DFT results

## Y2GaInN4 (R3m), in the unit cell of Y2ScInN4
PBEsol results
minimum optical phonon frequency ω_min at the Γ point (imaginary modes negative): -105.3 1/cm

## ScNbO4 (P-4m2)
revPBE results
hole effective mass (harmonic mean over directions): 1.335 m₀

## Sr2InMnO5F (Pmmm)
PBEsol results
remark: not the ground state
ρ: 5.778 g/cc
average nearest-neighbor distance: 2.077 Å
cell parameter a: 3.952 Å
length of lattice vector b: 4.040 Å
c-axis lattice parameter: 7.992 Å
mean In-site bond distance (CN = 6): 2.052 Å

## SnSiTe (P4/nmm)
LDA+SOC results
N(E) within ~0.2 eV of E_F: 0.447 states/eV per atom

## Al2NP (P3m1)
PET-MAD-S 1.6+D3(BJ) (machine-learned potential) results
minimum optical phonon frequency ω_min at the Γ point (imaginary modes negative): 91.02 1/cm

## PdNiSi2 (Pmn21), +1% uniaxial strain along [001]
LDA results
mean atomic volume: 13.1 Å3/atom

## CaPbCrNbO6 (F-43m)
PBE results
remark: doubtful
hole effective mass (harmonic mean over directions): 2.500 m₀

## InGaPAs (P3m1), uniaxially strained by -2% along [0001]
PBE results
cell parameter a: 4.145 Å
c-axis lattice parameter: 6.661 Å
ρ: 4.865 g/cc
average nearest-neighbor distance: 2.451 Å
minimum distance from In to its nearest neighbors: 2.546 Å
first-shell In bond distance (max.): 2.645 Å

## LiAg2Al (P4/mmm), +0.5% biaxial strain in the (001) plane
BLYP results
N(E) within ~0.2 eV of E_F: 0.278 states/eV per atom
average Fermi velocity: 11.47 10⁵ m/s
strain energy: 0.010 meV atom⁻¹
mean in-plane stress (negative in compression): 0.393 GPa

## Hg2Zn2S3Se (Pm)
RPBE results
mean atomic volume: 24.9 Å3/atom

## zinc-blende InP (F-43m), +2.4% uniaxial strain along [001]
Vashishta (force field) results
mean atomic volume: 25.4 Å3/atom
experiment: unstrained InP (F-43m): volume = 25.41 Å³/atom (diffraction)

## Mg2CdSn5Se8 (Pm)
HSE06@PBE results
calculated bandgap energy: 1.14 eV